r2SCAN meta-GGA gives K3SbBr6 (space group Fm-3m) a volume per atom of 40.1 Å^3/atom. DD-PBE0 gives delafossite CuAlO2 (space group R-3m) (+3% uniaxial strain along [1-100]) (remark: doubtful: the result may owe much to the strain of another method's geometry) a computed minimum direct band gap of 4.079 eV. r2SCAN meta-GGA gives tetragonal HfIrSi5 (space group P4/mmm, no. 123) a volume per atom of 15.4 Å^3/atom. DFT (PBEsol) gives Cu2HfP2 (space group P-3m1) an electronic DOS in a window of about ±0.2 eV centered on the Fermi energy of 0.131 states/eV per atom. HSE12s predicts that NbW2Al (space group I41/amd) (remark: doubtful: it includes the strain energy of another functional's geometry) has a ΔE vs. I4/mmm order of -21.49 meV atom⁻¹. DFT (PBEsol) gives a two-dimensional crystal of As2SSb2Te5 an E_vac − E_CBM of 4.26 eV. r2SCAN meta-GGA predicts that Ga6O (space group R-3m) has a volume per atom of 20.4 Å^3/atom. TM gives Cs6AgAuS2 (space group P-6m2) a harmonic average of the effective mass of holes over crystal directions of 2.786 m₀. r2SCAN meta-GGA gives monoclinic Fe2Pd2Pt3 (space group C2/m, no. 12) a magnetic moment per atom of 1.16 μB per atom. r2SCAN meta-GGA gives cubic AlCdCoRh (space group F-43m, no. 216) a Poisson's ratio from the Hill-averaged bulk and shear moduli of 0.331, a longitudinal sound velocity v_l (polycrystalline) of 5.460 km s⁻¹, a polycrystalline shear wave velocity of 2.742 km s⁻¹ and a Debye characteristic temperature from elastic data of 379.5 K. r2SCAN meta-GGA gives tetragonal Be12Ta (space group I4/mmm, no. 139) a D_calc of 4.283 g/cm^3, an average nearest-neighbour interatomic distance of 2.162 Å, a lattice constant a of 7.302 Å, a c lattice constant of 4.205 Å and a mean distance between the tantalum site and the 20 closest atoms of 2.680 Å. In the lab, it shows a density of 4.182 g/cm³ (X-ray density) and a = 7.334, c = 4.267 Å (ThMn12 type). DFT-LDA gives WO3 (space group Pm-3m) (at 20 GPa) (remark: doubtful) an effective mass of electrons of 0.22 m₀. As measured, WO3 (P21/c) at ambient pressure has an electron mass of 0.9 m_e (298 K, approximate value). HSE06+D3 gives monoclinic O3PbRu (space group P2_1/m, no. 11) a computed band-gap energy of 1.14 eV. r2SCAN meta-GGA predicts that tetragonal Cd4Co3Fe (space group P4/mmm, no. 123) has a magnetic moment per atom of 0.95 μB per atom. DFT (PBEsol) predicts that alpha′-Ag3In (space group Pm-3m, no. 221) (+2.4% uniaxial strain along [111]) has a computed band-gap energy of 0.00 eV. DFT (PBEsol) gives rhombohedral AlCu3Ni3Rh (space group R3m, no. 160) a ΔH_f of -0.08 eV per atom. rev-vdW-DF2 gives hexagonal Se2W (space group P-6m2, no. 187) (at 8 GPa) a harmonic average of the effective mass of holes over crystal directions of 1.150 m₀. Experiment gives Se2W (monolayer, P63/mmc) a hole mass of 0.45 m_e (monolayer, temperature dependence of Shubnikov-de Haas oscillation amplitude). r2SCAN meta-GGA predicts that tetragonal Ir2Mo5Ni (space group P-4m2, no. 115) has a volume per atom of 14.8 Å^3/atom. r2SCAN meta-GGA predicts that tetragonal Al6IrPtRh4 (space group P4/mmm, no. 123) (remark: doubtful: it includes the strain energy of another functional's geometry) has a ΔH_f of -1.12 eV per atom. HSE06@PBE gives orthorhombic HfLaNO2 (space group Imma, no. 74) (at 2.5 GPa) a computed minimum direct band gap of 3.519 eV. As measured, HfLaNO2 (Pnma) at ambient pressure has a band gap of 3.35 eV. HSE06 hybrid DFT gives 2H-CuO2Sc (space group P6_3/mmc, no. 194) (+1.5% uniaxial strain along [0001]) a volume per atom of 12.9 Å^3/atom. Measurements on unstrained CuO2Sc (P63/mmc) find a volume of 12.78 Å³/atom (11 K, diffraction). DFT-LDA gives tetragonal AsNpS (space group P4/nmm, no. 129) (+0.5% biaxial strain in the (001) plane) a magnetic moment per atom of 1.20 μB per atom. rVV10 predicts that monoclinic C4H10Cl2N10Zn (space group C2/c, no. 15) (+1.2% biaxial strain in the (001) plane) has a strain energy of 0.261 meV atom⁻¹ and an average in-plane stress (tensile positive) of 0.310 GPa. WC gives trigonal Al9Cu4Ni2 (space group P-3m1, no. 164) (at 5 GPa) a computed band-gap energy of 0.00 eV. vdW-DF2 predicts that orthorhombic Hf3Ni4Si4 (space group Immm, no. 71) has a ΔH_f of -0.59 eV per atom. r2SCAN meta-GGA predicts that La3Pd4Cu4 (space group Immm) has an electronic DOS in a window of about ±0.4 eV centered on the Fermi energy of 0.427 states/eV per atom. HISS gives monoclinic C8Cr3Hf2Ta3 (space group P2/m, no. 10) (+4.5% uniaxial strain along [001]) a magnetic moment per atom of 0.50 μB per atom. HSE06 hybrid DFT gives cubic Al3Np (space group Pm-3m, no. 221) (+4.5% uniaxial strain along [110]) (remark: not the ground state) an electronic DOS in a window of about ±0.2 eV centered on the Fermi energy of 0.363 states/eV per atom, a near-E_F spin polarization of -14.35 %, a largest local magnetic moment (spin contribution) of 3.623 μB, a strain energy of -107.4 meV atom⁻¹ and a uniaxial stress σ (positive in tension) of 3.736 GPa. Measurements on unstrained Al3Np (Pm-3m) find an ordered moment of 1.3 μB (polycrystal, for Np, neutron diffraction and 237Np Mössbauer spectroscopy). r2SCAN meta-GGA predicts that tetragonal MnNi12Pd3 (space group P4/mmm, no. 123) has a volume per atom of 11.6 Å^3/atom. DFT (PBEsol) gives tetragonal FO3ScSr2 (space group P4/nmm, no. 129) (remark: without LO-TO splitting) a highest phonon wavenumber at q = 0 (without LO–TO splitting) of 635 cm-1. TM predicts that tetragonal Ag2Br6CsRb (space group P4/mmm, no. 123) (P4/mmm order with 67% unlike pairs) has an electronic DOS in a window of about ±0.4 eV centered on the Fermi energy of 0.256 states/eV per atom. HSE06 hybrid DFT gives Hf3Cu2AgS8 (space group R-3m) a volume per atom of 20.4 Å^3/atom.